1. calcium iron nitride Ca₃FeN₃ (space group Cmcm), (001) surface, 7.4 Å film: HISS maximum spin magnetic moment on a single atom 2.521 μB
2. magnesium vanadium oxide MgVO₃ (space group Cmcm): DFT-LDA maximum spin magnetic moment on a single atom 1.099 μB
3. BaFe2P2O8 (space group R-3): GGA-PBEsol maximum spin magnetic moment on a single atom 3.490 μB; vs experiment: ordered moment = 5 μB (for Fe, powder neutron diffraction)
4. β-Co2As2O7 (space group C2/m): r2SCAN+rVV10 maximum spin magnetic moment on a single atom 2.672 μB
5. Ba2TbSbO6 (space group Fm-3m): r2SCAN meta-GGA maximum spin magnetic moment on a single atom 5.801 μB
6. MgSc2MoO6 (space group R3): mBEEF maximum spin magnetic moment on a single atom 1.651 μB
7. manganese iron magnesium nitride MnFe₂MgN (space group P4/mmm): HSE06 hybrid DFT maximum spin magnetic moment on a single atom 3.648 μB
8. intermetallic MoCr (space group Fd3̄m), (001) surface, 12.0 Å film: HSE06 hybrid DFT (remark: doubtful) maximum spin magnetic moment on a single atom 3.418 μB
9. Cs3CoCl5 (space group I4/mcm): r2SCAN meta-GGA maximum spin magnetic moment on a single atom 2.541 μB; vs experiment: ordered moment = 3.2 μB (tetragonal, for Co, neutron diffraction)
10. low-temperature CrI₃, 2D slab, 2 layers: HISS maximum spin magnetic moment on a single atom 3.372 μB
11. US2O9 (space group P-1), N substituting for O (site 2 of 9), 5.56% N: GGA-PBEsol (remark: doubtful: the result may have an error that comes from the set-up or the analysis) maximum spin magnetic moment on a single atom 0.393 μB
12. manganese bromide MnBr₂ (space group P6₃mc), 2D slab, 3 layers: HSE06 hybrid DFT maximum spin magnetic moment on a single atom 4.553 μB
13. rubidium iron molybdenum oxide RbFeMo₂O₈ (space group P3̄), (101̄0) surface, 14.8 Å film: HSE06 hybrid DFT (remark: not the ground state) maximum spin magnetic moment on a single atom 4.195 μB
14. Cu₄As₄ClF₁₉ (space group P1): rVV10 (remark: not the ground state) maximum spin magnetic moment on a single atom 0.728 μB
15. cesium nickel bromide Cs₂NiBr₅ (space group I4mm), (100) surface, 15.0 Å film: HSE06 hybrid DFT maximum spin magnetic moment on a single atom 1.156 μB
16. MnNiF6 (space group R-3), (11-20) surface, 7.4 Å film: GGA-PBEsol maximum spin magnetic moment on a single atom 2.685 μB
17. Cs₂MoOF₅, film with its surfaces parallel to the (100) planes, about 10 Å thick ({110} on the underlying cubic axes): HSE12 maximum spin magnetic moment on a single atom 0.558 μB
18. NaCrSe2 (space group P-3m1): SCAN+rVV10 maximum spin magnetic moment on a single atom 3.096 μB; vs experiment: NaCrSe2 (R-3m): ordered moment = 2.3 μB (for Cr, neutron diffraction)
19. SnZrCl6 (space group R-3), neutral Zr vacancy, 32-atom cell: r2SCAN meta-GGA maximum spin magnetic moment on a single atom 0.245 μB
20. cesium thallium manganese chloride Cs₂TlMnCl₆ (space group Fm3̄m), (110) surface, 7.5 Å film: r2SCAN meta-GGA maximum spin magnetic moment on a single atom 3.742 μB
21. lithium radium iron fluoride LiRaFeF₆ (space group P312): HSE06 hybrid DFT maximum spin magnetic moment on a single atom 4.265 μB
22. GdVO4 (space group I41/a), (001) surface, 11.3 Å film: HSE12s maximum spin magnetic moment on a single atom 6.961 μB
23. strontium nickel tungsten oxide Sr₂NiWO₆ (space group I4/m): GGA-PBEsol maximum spin magnetic moment on a single atom 1.566 μB; vs experiment: ordered moment = 1.9 μB (tetragonal B-site ordered double perovskite, for Ni, 1.5 K, neutron powder diffraction)
24. silver chromium aluminum sulfide AgCr₄AlS₈ (space group F4̄3m): PBEsol+SOC (remark: not the ground state) maximum spin magnetic moment on a single atom 2.914 μB, largest orbital moment magnitude on any atom 0.022 μB